Simulation summary

Compound	Space group	System	experimental value	Functional	Remark	Result
C16H6F4N2O2	P21/c	at 6 GPa	-	r²SCAN+D3(BJ)-ATM	-	calculated smallest direct gap 1.073 eV
CClN	I4mm	at 1.5 GPa	-	DD-PBE0	-	calculated smallest direct gap 8.946 eV
LaAlF6	Fm-3m	uniaxial strain ∥ [110]: +1%	-	EV93	-	calculated smallest direct gap 6.286 eV
NaSrHgBi	F-43m	(001) biaxial strain, ε = -3%	-	HSE06	-	calculated smallest direct gap 0.555 eV; energy relative to the unstrained cell 11.62 meV/atom; mean in-plane stress, positive in tension -1.972 GPa
ZrPtS4	P2/m	uniaxial strain ∥ [001]: +1%	-	rSCAN	-	calculated smallest direct gap 1.116 eV
Sn2S3Se	-	free-standing 2D crystal	-	PBEsol	-	calculated smallest direct gap 1.102 eV
CdHg3Mg4S2Se6	Cm	uniaxial strain ∥ [010]: +1%	-	HSE06	-	calculated smallest direct gap 1.172 eV; energy relative to the unstrained cell 0.379 meV/atom; uniaxial stress, positive in tension 0.468 GPa
NaSrCoH6	F-43m	-	-	B3PW91	-	calculated smallest direct gap 4.583 eV
BaSrYTaO6	I-4	-	-	DD-PBE0	-	calculated smallest direct gap 5.785 eV
CaAgTeCl	R-3m	-	-	HSE06+D3	-	calculated smallest direct gap 2.606 eV; hole mass (harmonic mean over directions) 0.514 m_e
BiO2	C2/c	-	optical gap 2.0 eV (at an unstated temperature)	HSE06	-	calculated smallest direct gap 2.353 eV
CS2	P42/mnm	at 1.5 GPa	-	HSE06+D3(BJ)	-	calculated smallest direct gap 3.441 eV
Sr2Ca2MgCdP4	Cm	+1% uniaxial strain along [100]	-	GW (G₀W₀@HSE06)	-	calculated smallest direct gap 2.294 eV
C5H12Cl2N4OZn	P-1	-	-	r²SCAN+D3(BJ)	-	calculated smallest direct gap 4.843 eV
LiAlC	P63/mmc	-	-	HSE06@PBE	-	calculated smallest direct gap 3.074 eV
MgHg2ZnTe4	Pmm2	-	-	HSE06	-	calculated smallest direct gap 1.125 eV; hole mass (harmonic mean over directions) 0.189 m_e
ScNi2TaO6	R3	-	-	HSE12s	-	calculated smallest direct gap 5.724 eV; hole mass (harmonic mean over directions) 2.495 m_e; largest spin moment on one atom 1.787 μB
Na2Li2TiS2O2	C2/m	-	-	WC	doubtful: the gap is so narrow that the bands may be crossed or inverted	calculated smallest direct gap 0.199 eV
MgZnSeTe	R3m	-	-	HSE06	-	calculated smallest direct gap 1.462 eV; hole mass (harmonic mean over directions) 0.388 m_e
Sb2S3	-	sheet, -0.8% uniaxial strain along a shortest lattice vector	-	PBEsol+D3	-	calculated smallest direct gap 1.492 eV
Rb2PdS2	Cmc21	-	-	PBE0	-	calculated smallest direct gap 3.406 eV
PdS2Br6	P-1	-	-	LDA	-	calculated smallest direct gap 1.075 eV
YAlGeO5	Pbam	[100]–[001] shear strain: +1.12%	-	HSE06	-	calculated smallest direct gap 5.914 eV
Rb2Ag2ZrSe4	C222	at 4 GPa	-	HSE06	-	calculated smallest direct gap 2.786 eV; median energy of the optical transitions 6.234 eV
K5HCl4	R-3m	-	-	HSE06	-	calculated smallest direct gap 5.146 eV
Hf2Zr2S7Se	P3m1	-	-	HSE03	-	calculated smallest direct gap 1.666 eV; median energy of the optical transitions 5.014 eV
ScZrTaO6	P42nm	at 10 GPa	-	PBEsol	-	calculated smallest direct gap 3.512 eV
K2PdO2	Cmc21	-	-	HSE06	-	calculated smallest direct gap 3.406 eV; median energy of the optical transitions 7.646 eV
Ga2AlAs3	I-4m2	(001) biaxial strain, ε = +1.2%	-	HSE06@PBE	-	calculated smallest direct gap 1.428 eV
CuCN	P6mm	-	-	HSE06+D3	doubtful: two programs disagree under rev-vdW-DF2	calculated smallest direct gap 3.454 eV
Ga2S2ClI	Pmm2	-	-	SCAN+rVV10	-	calculated smallest direct gap 1.062 eV
Mg3Zn3S4Te2	P3m1	-	-	HSE06	-	calculated smallest direct gap 1.119 eV; hole mass (harmonic mean over directions) 0.435 m_e